crystal, symmetry, case, lab value, theory, result
CdZn3S3Se, P3m1, -, -, r2SCAN, average electron effective mass 0.17 m_0
tetragonal TiCaO₃ perovskite, -, +2.4% equibiaxial strain in (001), "unstrained TiCaO3 (I4/mcm): volume = 11.76 Å³/atom (298 K, diffraction)", rigid-ion Morse (force field), cell volume per atom 11.6 Å3/atom
ordered Cd₀.₅Zn₀.₅Se, P4̄m2, -, -, PET-OMAD-S (machine-learned potential), arithmetic mean of the Voigt and Reuss shear moduli 21.22 GPa; aggregate Young's modulus Y (VRH) 56.51 GPa; C11 89.55 GPa; C12 29.13 GPa; C13 47.97 GPa; C33 75.09 GPa
zinc-blende CdSe, -, +0.75% equibiaxial strain in (111), "unstrained CdSe (sphalerite, F-43m): band gap = 1.7 eV (300 K, direct)", PBEsol0, calculated electronic band gap 1.73 eV